Simulation summary

formula, space group, system, functional, remark, result, measured
RhCoTlO4, P21/m, -, r2SCAN meta-GGA, the magnetic order is undecided, total magnetic moment per atom 0.00 μB per atom, -
beryllium silicon nitride, Pca21, -, HSE06 hybrid DFT, -, computed minimum direct energy gap 7.17 eV, -
InGaAs2, I-42d, temperature: 300, "Boltzmann equation in PET-MAD, on a structure that the potential relaxed and DFT didn't", -, "mean phonon thermal conductivity κ_ph at 300 K from the Peierls-Boltzmann equation with a learned interatomic potential 15.59 W/m·K; phonon thermal conductivity in the direction of highest conductivity at 300 K from Boltzmann transport calculations with an ML potential 16.09 W/m·K; MLIP-BTE phonon thermal conductivity at 300 K, minimised over all directions 14.60 W/m·K; κ_L,max/κ_L,min at 300 K (MLIP, BTE) 1.10; mean lattice contribution to the thermal conductivity at 300 K with all elements monoisotopic (Boltzmann equation, machine-learnt potential) 15.65 W/m·K; average phonon linewidth-to-frequency ratio at 300 K from the Boltzmann transport equation with a machine-learned interatomic potential 0.82 %", "In0.5Ga0.5As (alloy, F-43m): thermal conductivity 0.05 W/(cm K) (polycrystal, lattice part, minimum of the alloy series)"
AcSBr, Pbca, -, r2SCAN+rVV10, -, total magnetic moment per atom 0.00 μB per atom, -
BiNa2KO4, P2/c, -, r2SCAN+rVV10, -, computed band gap 1.54 eV, -
Ca2Tl2Te3, R-3m, -, r2SCAN meta-GGA, -, V/N 34.6 A^3/atom, -
In7Cl9, Pa-3, (100) surface, r2SCAN+rVV10, -, E_vac − E_VBM 5.62 eV, -
AlGa3O6, Pna21, -, G0W0 from r2SCAN, -, computed G₀W₀ quasiparticle band gap 5.72 eV, "Al0.5Ga1.5O3 (alloy, monoclinic beta, C2/m): band gap 5.15 eV (film, XPS energy loss onset)"
ScYLaSrO5Cl, Pcca, -, r2SCAN+rVV10, -, V/N 15.6 A^3/atom, -
TaCsSb2, I4/mcm, -, r2SCAN+rVV10, -, heat of formation 0.06 eV per atom, -
Cu10MnPdP4O16, P1, -, r2SCAN meta-GGA, -, shear modulus μ 23 GPa; elastic modulus (E) 62 GPa, -
CeGeAsO6, P312, -, HSE06 hybrid DFT, -, computed band gap 3.69 eV, -